Computed values

We ran DFT-r2SCAN on InAl3N4 (space group R3m) and found that its a-axis length is 3.191 Å, its cell length c is 31.68 Å, its crystal density is 4.490 g/cm³ and its average nearest-neighbour interatomic distance is 1.908 Å.
Measurements on TmAgTe2 (P-421m) find a = 7.091, c = 4.526 Å (low-temperature tetragonal, powder XRD) and a density of 7.78 g/cm³ (tetragonal, AgGdTe2 type, X-ray). When tetragonal TmAgTe₂ is calculated with DFT-PBEsol, the a-axis length is 6.921 Å, the cell length c is 4.697 Å, the crystal density is 7.854 g/cm³ and the average nearest-neighbour interatomic distance is 2.868 Å.
When MgCdZn₃S₅ (space group R3m, rhombohedral) (-2% (0001) biaxial strain) is calculated with DFT-r2SCAN, the a-axis length is 3.826 Å, the cell length c is 48.99 Å, the crystal density is 3.955 g/cm³, the average nearest-neighbour interatomic distance is 2.359 Å, the shortest center-to-vertex distance in the Zn coordination polyhedron is 2.322 Å and the distance from Zn to its farthest first-shell neighbor is 2.345 Å.
We ran DFT-r2SCAN on Si₂CGe (space group P3m1, trigonal) (+0.8% (0001) biaxial strain) and found that its a-axis length is 3.479 Å, its cell length c is 5.882 Å, its crystal density is 3.792 g/cm³, its average nearest-neighbour interatomic distance is 2.045 Å, its shortest center-to-vertex distance in the C coordination polyhedron is 1.917 Å and its distance from C to its farthest first-shell neighbor is 2.080 Å.
We ran DFT-r2SCAN on BiSbGeO5 (space group Cm) and found that its a-axis length is 5.397 Å, its b lattice parameter is 15.91 Å, its cell length c is 5.428 Å, its crystal density is 6.891 g/cm³, its average nearest-neighbour interatomic distance is 1.902 Å and its β angle of the conventional unit cell is 91.40 deg.
When KTlH2F4 (space group I422) is calculated with DFT-HSE06, the a-axis length is 5.830 Å, the cell length c is 7.163 Å, the crystal density is 4.386 g/cm³ and the average nearest-neighbour interatomic distance is 1.571 Å.
Measurements on LiOsF6 (R-3) find a = 5.106, c = 13.611 Å (299 K, synchrotron powder XRD). We ran DFT-HSE06 on LiOsF₆ (space group R3̄, rhombohedral) and found that its a-axis length is 5.352 Å, its cell length c is 13.58 Å, its crystal density is 4.602 g/cm³ and its average nearest-neighbour interatomic distance is 1.898 Å.
We ran DFT-r2SCAN on Ti₅ZnAl₄ (space group P4/mmm, tetragonal) and found that its a-axis length is 2.805 Å, its cell length c is 20.18 Å, its crystal density is 4.316 g/cm³ and its average nearest-neighbour interatomic distance is 2.798 Å.
We ran DFT-r2SCAN on AuAlS₂ (space group C2/c, monoclinic) (+0.75% (001) biaxial strain) and found that its a-axis length is 14.62 Å, its b lattice parameter is 3.581 Å, its cell length c is 6.140 Å, its crystal density is 6.264 g/cm³, its average nearest-neighbour interatomic distance is 2.344 Å and its shortest center-to-vertex distance in the Al coordination polyhedron is 2.377 Å.
When unstrained Ti2InC (MAX phase, P63/mmc) is measured, a = 3.13, c = 14.06 Å. When unstrained Ti2InC (P63/mmc) is measured, the density is 6.2 g/cm³ (theoretical density from lattice parameters). We ran DFT-r2SCAN on Ti₂InC MAX phase (uniaxial strain ∥ [0001]: -1.5%) and found that its a-axis length is 3.139 Å, its cell length c is 13.93 Å, its crystal density is 6.220 g/cm³, its average nearest-neighbour interatomic distance is 2.339 Å, its shortest center-to-vertex distance in the Ti coordination polyhedron is 2.121 Å and its distance from Ti to its farthest first-shell neighbor is 2.121 Å.
Measurements on unstrained GeO2 (hexagonal, α-quartz type, P3121) find a density of 4.228 g/cm³. Measurements on unstrained GeO2 (α-quartz type, P3121) find a = 4.987, c = 5.652 Å (299 K). We ran DFT-r2SCAN on alpha-quartz germanium(IV) oxide (uniaxial strain ∥ [11̄00]: +0.8%) and found that its a-axis length is 5.015 Å, its cell length c is 5.668 Å, its crystal density is 4.245 g/cm³, its average nearest-neighbour interatomic distance is 1.743 Å, its shortest center-to-vertex distance in the O coordination polyhedron is 1.742 Å and its distance from O to its farthest first-shell neighbor is 1.749 Å.
In the lab, Mg3BN3 (hexagonal, Mg3BN3(I), low-pressure phase, P63/mmc) shows a density of 2.4 g/cm³ (calculated from lattice parameters). We ran DFT-r2SCAN on magnesium boronitride (Mg₃BN₃) (space group P4/mmm, tetragonal) (uniaxial strain ∥ [001]: -2.4%) and found that its a-axis length is 3.098 Å, its cell length c is 7.654 Å, its crystal density is 2.842 g/cm³, its average nearest-neighbour interatomic distance is 1.733 Å, its shortest center-to-vertex distance in the N coordination polyhedron is 1.336 Å and its distance from N to its farthest first-shell neighbor is 2.191 Å.
When TaSe2 (R3m) is measured, a = 3.437 Å (3R) and the density is 8.6 g/cm³ (3R). When 3R-tantalum(IV) selenide (space group R3m, rhombohedral) is calculated with r2SCAN+D3(BJ), the a-axis length is 3.447 Å, the cell length c is 19.30 Å, the crystal density is 8.499 g/cm³, the average nearest-neighbour interatomic distance is 2.591 Å and the avg. distance from Ta to its 6 NNs is 2.592 Å.
We ran DFT-PBEsol on In₂CuSn (space group Pm, monoclinic) (remark: doubtful: the k-mesh, or the interpolation on it, may be too coarse) and found that its a-axis length is 3.166 Å, its b lattice parameter is 3.167 Å and its cell length c is 8.602 Å.
We ran DFT-r2SCAN on BaRhSiGe₂ (space group Fmm2, orthorhombic) and found that its a-axis length is 6.379 Å, its b lattice parameter is 6.402 Å, its cell length c is 10.09 Å, its crystal density is 6.669 g/cm³, its average nearest-neighbour interatomic distance is 2.636 Å and its avg. distance from Ge to its 4 NNs is 2.622 Å.
When Sn3O4 (space group P21/c) (+3.6% biaxial strain in the (100) plane) is calculated with r2SCAN+rVV10, the a-axis length is 7.969 Å, the b lattice parameter is 5.020 Å, the cell length c is 5.956 Å, the crystal density is 5.878 g/cm³, the average nearest-neighbour interatomic distance is 2.078 Å and the shortest center-to-vertex distance in the O coordination polyhedron is 2.053 Å.
When Zr₂Nb₂CN₃ (space group Cmmm, orthorhombic) is calculated with DFT-r2SCAN, the a-axis length is 6.413 Å, the b lattice parameter is 9.061 Å, the cell length c is 3.206 Å, the crystal density is 7.529 g/cm³ and the average nearest-neighbour interatomic distance is 2.212 Å.
We ran DFT-r2SCAN on CoNi₃Cu₂Sn₂ (space group Fmmm, orthorhombic) and found that its a-axis length is 7.079 Å, its b lattice parameter is 7.600 Å, its cell length c is 7.651 Å, its crystal density is 9.673 g/cm³, its average nearest-neighbour interatomic distance is 2.597 Å and its shortest center-to-vertex distance in the Ni coordination polyhedron is 2.597 Å.
When BaSrMgB₂S₆ (space group Cm, monoclinic) (+1% (100) biaxial strain) is calculated with DFT-r2SCAN, the a-axis length is 11.28 Å, the b lattice parameter is 6.468 Å, the cell length c is 7.654 Å, the crystal density is 3.147 g/cm³, the average nearest-neighbour interatomic distance is 2.124 Å and the shortest center-to-vertex distance in the B coordination polyhedron is 1.799 Å.
When SbSBr (Pnma) is measured, the density is 4.94 g/cm³ (298 K, X-ray). When antimony sulfide bromide (SbSBr) (space group C2/m, monoclinic) is calculated with HSE06+D3, the a-axis length is 12.46 Å, the b lattice parameter is 3.931 Å, the cell length c is 8.776 Å, the crystal density is 4.630 g/cm³, the average nearest-neighbour interatomic distance is 2.610 Å and the β angle of the conventional unit cell is 128.7 deg.
We ran DFT-r2SCAN on WPd₂Ag (space group P4/mmm, tetragonal) (-0.75% (001) biaxial strain) and found that its a-axis length is 2.776 Å, its cell length c is 8.016 Å, its crystal density is 13.56 g/cm³, its average nearest-neighbour interatomic distance is 2.740 Å, its shortest center-to-vertex distance in the Ag coordination polyhedron is 2.776 Å and its distance from Ag to its farthest first-shell neighbor is 2.884 Å.
In experiments on HfSe2 (P-3m1), a = 3.75, c = 6.16 Å (X-ray diffraction) and the density is 7.46 g/cm³. We ran r2SCAN+D3(BJ) on CdI2-type hafnium(IV) selenide and found that its a-axis length is 3.744 Å, its cell length c is 6.199 Å, its crystal density is 7.423 g/cm³, its average nearest-neighbour interatomic distance is 2.662 Å, its shortest center-to-vertex distance in the Hf coordination polyhedron is 2.662 Å and its distance from Hf to its farthest first-shell neighbor is 2.662 Å.
As measured, AgTlTe (Pnma) has a = 8.754, b = 4.854, c = 7.75 Å (diffraction, on the paper's own axes). When AgTlTe (space group Pnma, orthorhombic) is calculated with DFT-HSE06, the a-axis length is 8.756 Å, the b lattice parameter is 4.910 Å, the cell length c is 8.023 Å, the crystal density is 8.469 g/cm³, the average nearest-neighbour interatomic distance is 3.016 Å and the shortest center-to-vertex distance in the Te coordination polyhedron is 2.831 Å.
When Co₂NiAl (space group P4/mmm, tetragonal) (uniaxial strain ∥ [110]: -2%) is calculated with DFT-r2SCAN, the a-axis length is 3.396 Å, the cell length c is 3.859 Å, the crystal density is 7.596 g/cm³, the average nearest-neighbour interatomic distance is 2.376 Å, the shortest center-to-vertex distance in the Al coordination polyhedron is 2.376 Å and the distance from Al to its farthest first-shell neighbor is 2.570 Å.